La3SbO3 (space group C2/m) was studied in HSE06, where its calculated least direct gap equals 1.44 eV.
Within HSE06, UNF2 (space group Cmcm) is found to have a calculated least direct gap of 2.24 eV.
Within HSE06, NaLaHg2F8 (space group I422) is found to have a calculated least direct gap of 4.48 eV.
beta-NaCaAlF6 was studied in r²SCAN0, where its calculated least direct gap equals 10.94 eV, its density equals 2.97 g/cm³ and its energy above competing phases equals -2 meV/atom.
TlLaTe2 (space group R3m) was studied in HSE06, where its calculated least direct gap equals 2.44 eV.
Sr4MnO5 (space group C2) was studied in r²SCAN+U, where its calculated least direct gap equals 2.36 eV.
Within HSE06, Ba7O2(O2)5 (space group I4mm) is found to have a calculated least direct gap of 2.33 eV.
AlHF2 (space group Ima2) was studied in HSE06, where its calculated least direct gap equals 6.82 eV.
SrSnN2 (space group I-42d) was studied in HSE06, where its calculated least direct gap equals 2.26 eV and its density equals 5.73 g/cm³.
Cs3LuAl2O6 (space group Fdd2) was studied in HSE06, where its calculated least direct gap equals 5.28 eV, its density equals 5.32 g/cm³ and its energy above competing phases equals 23 meV/atom.
tetradymite (Bi2Te2S) was studied in HSE06, where its calculated least direct gap equals 0.84 eV. Measurements on Bi2Te2S (R-3m) find a band gap of 0.22 eV (polycrystal, from the Seebeck coefficient against temperature).
Within r²SCAN+rVV10, BeCN2 (space group P3221) is found to have a calculated least direct gap of 3.24 eV.
SrF2 (space group P4/nmm) was studied in HSE06, where its calculated least direct gap equals 8.77 eV.
Within HSE06, Ca2Al3As3S2 (space group Pmn21) is found to have a calculated least direct gap of 2.27 eV.
Within HSE06, Rb2MgGe4 (space group F-43m) is found to have a calculated least direct gap of 1.61 eV.
Within HSE06+D3, SiS2 (space group I4122) is found to have a calculated least direct gap of 3.14 eV, a density of 2.44 g/cm³ and an energy above competing phases of 29 meV/atom. In experiments on SiS2 (orthorhombic, Ibam), the density is 2.04 g/cm³.